First-principles data

rVV10 predicts that Se3 Te1 W2 [P$\bar{3}$m1, trigonal] has an average volume per atom of 22.6 Å³/atom. PBE+D3(BJ) predicts that Ge1 Sc2 Se2 Te2 [R3m, rhombohedral] (at 1 GPa) has a lattice constant a of 3.717 Å, a c-axis lattice parameter of 45.19 Å, a theoretical density of 5.304 g/cm^3, a ⟨d$_{NN}$⟩ of 2.674 Å, a shortest Ge–X distance (X in the first shell) of 2.592 Å and a longest Ge bond length in the first coordination shell of 2.831 Å. r²SCAN gives Ag1 Bi1 O3 [R$\bar{3}$, rhombohedral] (on the lattice of NaBiO3) a calculated band gap E$_{g}$ of 0.00 eV. Experiment gives unstrained Ag1 Bi1 O3 (R-3) an optical gap of 0.8 eV (diffuse reflectance). r²SCAN+D3(BJ) predicts that Hg3SO6 [P3121] (+2.4% biaxial strain in the (0001) plane) has a lattice constant a of 7.268 Å, a c-axis lattice parameter of 9.713 Å, a theoretical density of 8.183 g/cm^3, a ⟨d$_{NN}$⟩ of 1.808 Å, a shortest O–X distance (X in the first shell) of 1.475 Å and a longest O bond length in the first coordination shell of 2.176 Å. Measurements on unstrained Hg3SO6 (P3121) find a = 7.049, c = 10.017 Å (X-ray diffraction). Measurements on unstrained Hg3SO6 (trigonal, P3121) find a density of 8.32 g/cm³ (experimental density). GGA-PBEsol gives rhombohedral LaAlO$_{3}$ a calculated band gap E$_{g}$ of 3.95 eV. When it is measured, the band gap is 5.6 eV (single crystal, optical measurement). PBE+D3(BJ) predicts that Ag2 Co1 Ge1 O4 [P$\bar{3}$m1, trigonal] (+1% biaxial strain in the (10-10) plane) has a c-axis lattice parameter of 14.70 Å, a theoretical density of 6.543 g/cm^3, a ⟨d$_{NN}$⟩ of 2.012 Å, a shortest Co–X distance (X in the first shell) of 1.899 Å, a longest Co bond length in the first coordination shell of 1.909 Å and an ε$_{zz}$ (z normal to the (10$\bar{1}$0) plane) of -0.392 %. PET-OMat-S (machine-learned potential) predicts that GaAlAsSb [R3m] has an average volume per atom of 26.7 Å³/atom. PET-OMAD-S (machine-learned potential) gives Pt2Si [I4/mmm] (-0.5% biaxial strain in the (001) plane) (remark: without LO-TO splitting) a highest Γ-point phonon frequency of 331 cm^-1.